Simulation summary

HSE06 hybrid DFT predicts that S substituting for O (site 2 of 2) in K3YB2O6 in Pnnm (1 in 24) (remark: doubtful: the cell isn't fully relaxed) has a theoretical widest band gap in the vicinity of the Fermi level of 4.458 eV and a theoretical HOMO-LUMO gap of 4.458 eV.

DFT-LDA predicts that ordered Ga0.8Al0.2As0.2Sb0.8(010) in #8 (d_slab = 6.4 Å) has a conduction band minimum below the vacuum level of 4.72 eV.

GGA-PBEsol predicts that the point defect Zn_Cd (q = 0) in CdZn2S3 in #44 (30-site supercell, all Δμ = 0 relative to the elemental phases) has a defect formation energy of -0.31 eV.

HSE06 hybrid DFT gives Ta2Se3(010) in #11 (d_slab = 10.1 Å) (remark: doubtful: it includes the strain energy of another functional's geometry) a surface energy σ of 0.66 J m-2.

rVV10 gives TiTaSn in #139 an electronic DOS in a window of about ±0.2 eV centered on the Fermi energy of 0.702 states/eV per atom, an elastic modulus C11 of 137.2 GPa, an elastic modulus C12 of 137.9 GPa, an elastic modulus C13 of 75.56 GPa, an elastic modulus C33 of 240.2 GPa and an elastic modulus C44 of 14.66 GPa.

HSE12s predicts that Ga7SeN8 in #8 (middle pair) has a theoretical widest band gap in the vicinity of the Fermi level of 2.017 eV and a theoretical HOMO-LUMO gap of 2.017 eV.

r2SCAN meta-GGA predicts that the point defect Se_Tl (q = 0) (8-fold site) in Tl2SiSe3 in #2 (36-atom supercell) has a mean radial displacement of the defect's first coordination shell (positive outward) of 0.055 Å and a greatest distance moved by any host atom of 0.384 Å.

DD-r²SCANH predicts that Li substituting for Ag in chalcopyrite AgGaS2 in I-42d (1 in 8) has a theoretical widest band gap in the vicinity of the Fermi level of 2.803 eV and a theoretical HOMO-LUMO gap of 2.803 eV. When undoped AgGaS2 (chalcopyrite, I-42d) is measured, the band gap is 2.55 eV.

GGA-PBEsol predicts that PbSeO4(001) in #14 (d_slab = 3.5 Å) has a theoretical smallest valence-to-conduction band gap at the same k-point of 3.804 eV. As measured, bulk PbSeO4 (P21/c) has a band gap of 4.3 eV (powder, diffuse reflectance).

GGA-PBEsol gives the (001) surface of Ag4Cu in C2/c (6.9 Å film) a surface energy σ of 1.05 J m-2.

GGA-PBEsol gives IrCoGe4(101) in #123 (d_slab = 10.0 Å) an E_vac − E_F of 4.78 eV.

GGA-PBEsol gives the point defect Cd_In (site 2 of 4) in Ni6CuIn5 in #187 (sublattice concentration 1/15) a substitutional energy of 0.43 eV.